[DFT-LDA] tetragonal P2S8Zn3 [P-4n2]: calculated minimum direct band gap = 2.09 eV; vs experimental value: band gap = 3.12 eV (optical)
[HSE06+D3] AlH3 [R-3c]: calculated minimum direct band gap = 4.07 eV; vs experimental value: optical gap = 3.72 eV (powder, UV-vis diffuse reflectance absorption edge)
[HSE06+D3] nichromite (nickel(II) chromite) (remark: D3 may have made this false): calculated minimum direct band gap = 3.55 eV; vs experimental value: optical gap = 1.8 eV (spinel, ceramic, 298 K, direct-transition plot, UV-Vis absorption)
[TASK] Cs2TeI6 [Fm-3m], on the r2SCAN+rVV10 structure: calculated minimum direct band gap = 2.20 eV
[HSE06+D3] tetragonal InNaTe2 [I4/mcm]: calculated minimum direct band gap = 1.52 eV
[r2SCAN0] monoclinic zinc hexathiohypodiphosphate [C2/m], cell and ions relaxed in r2SCAN+rVV10: calculated minimum direct band gap = 4.52 eV
[PBE0] T′-neodymium copper oxide [I4/mmm] (remark: 4f levels left out): calculated minimum direct band gap = 3.55 eV
[hybrid DFT (HSE06)] β-gallium monosulfide [P63/mmc], cell and ions relaxed in r2SCAN+rVV10: calculated minimum direct band gap = 2.76 eV; vs experimental value: smallest direct gap = 3.1 eV (hexagonal layered)